PBEsol gives Nb₃TiCN₃ (R3m) a lattice parameter along the a axis of 3.083 Å, a lattice constant c of 30.22 Å, a D_calc of 7.620 g/cm3, a mean nearest-neighbour (NN) spacing of 2.152 Å and a minimum nearest-neighbour distance of 2.087 Å.

rVV10 gives PdVTe₄ (Cm) a lattice parameter along the a axis of 13.75 Å, a lattice parameter b of 3.920 Å, a lattice constant c of 6.528 Å, a D_calc of 6.941 g/cm3, a mean nearest-neighbour (NN) spacing of 2.701 Å and a β angle of the conventional unit cell of 114.7 degrees.

r2SCAN gives Tl substituting for In (site 1 of 2) in YSc2In3Se6 (C2/m) (1 in 9) a lattice parameter along the a axis of 6.934 Å, a lattice parameter b of 11.99 Å, a lattice constant c of 8.015 Å, an average of the 6 shortest interatomic distances from the doping site of 3.269 Å and a relative change in volume per atom of 0.295 %.

r2SCAN gives Fe-site Ir (Ir_Fe) in iron trigallide (P4₂/mnm) (1 in 8) (remark: doubtful) a lattice parameter along the a axis of 6.229 Å, a lattice constant c of 6.535 Å, an average of the 9 shortest interatomic distances from the doping site of 2.545 Å and a relative change in volume per atom of 2.042 %.

r²SCAN+rVV10 gives W₃NbS₅Te₃ (P3m1) a lattice parameter along the a axis of 3.339 Å and a lattice constant c of 26.07 Å.

r2SCAN gives thortveitite-type dimanganese diphosphate (remark: not the ground state) a lattice parameter along the a axis of 6.636 Å, a lattice parameter b of 8.569 Å and a lattice constant c of 4.545 Å. Experimentally, it has a = 6.62, b = 8.578, c = 4.538 Å (powder, 296 K, X-ray diffraction, on the paper's own axes).

r2SCAN gives N-site C (C_N) (site 4 of 4) in Nb₃Ta₄N₇ (P6̄m2) (3.57% C) a lattice parameter along the a axis of 2.948 Å, a lattice constant c of 20.15 Å, an average of the 6 shortest interatomic distances from the doping site of 2.223 Å and a relative change in volume per atom of 0.196 %.

r2SCAN gives NiPt₇ (Fm3̄m) a lattice parameter along the a axis of 7.801 Å.

r2SCAN predicts that Mn₄VHf (F4̄3m) (remark: doubtful) has a lattice parameter along the a axis of 6.910 Å.

rVV10 predicts that W-site Sb (Sb_W) (site 1 of 3) in VW₃S₇Te (P3m1) (1 in 12) has a lattice parameter along the a axis of 3.302 Å, a lattice constant c of 25.09 Å, an average of the 6 shortest interatomic distances from the doping site of 2.584 Å and a relative change in volume per atom of 2.046 %.

r2SCAN gives S-site O (O_S) in ordered CdS₀.₂₅Se₀.₅Te₀.₂₅ (Amm2) (1 in 4) a lattice parameter along the a axis of 4.326 Å, a lattice parameter b of 8.683 Å, a lattice constant c of 12.22 Å, an average of the 4 shortest interatomic distances from the doping site of 2.279 Å and a relative change in volume per atom of -2.630 %.

r2SCAN predicts that P-site Ge (Ge_P) in ZnAgPS₄ (I4̄) (1 in 5) has a lattice parameter along the a axis of 5.809 Å, a lattice constant c of 9.245 Å, an average of the 4 shortest interatomic distances from the doping site of 2.216 Å and a relative change in volume per atom of 0.557 %.

r2SCAN gives Cu-site Ni (Ni_Cu) in Al₃Cu₂Ba (P6/mmm) (1 in 12) a lattice parameter along the a axis of 5.647 Å, a lattice constant c of 4.150 Å, an average of the 6 shortest interatomic distances from the doping site of 2.585 Å and a relative change in volume per atom of -0.387 %.

r²SCAN+D3(BJ) predicts that Sr-site Ba (Ba_Sr) in Bi₂SrO₄ (C2/m) (1 in 4) has a lattice parameter along the a axis of 19.36 Å, a lattice parameter b of 4.353 Å, a lattice constant c of 6.078 Å, an average of the 7 shortest interatomic distances from the doping site of 2.723 Å and a relative change in volume per atom of 1.782 %.

PBEsol gives Al-site Pt (Pt_Al) (site 1 of 3) in aluminium tetraoxycarbide (Cmc2₁) (1 in 24) a lattice parameter along the a axis of 5.755 Å, a lattice parameter b of 8.683 Å, a lattice constant c of 9.145 Å, an average of the 4 shortest interatomic distances from the doping site of 2.136 Å and a relative change in volume per atom of 1.718 %.

r2SCAN predicts that C-site O (O_C) (site 2 of 4) in Ti₅NbC₆ (P2/m) (1 in 24) has a lattice parameter along the a axis of 5.330 Å, a lattice parameter b of 3.079 Å, a lattice constant c of 7.543 Å, an average of the 6 shortest interatomic distances from the doping site of 2.219 Å and a relative change in volume per atom of -0.156 %.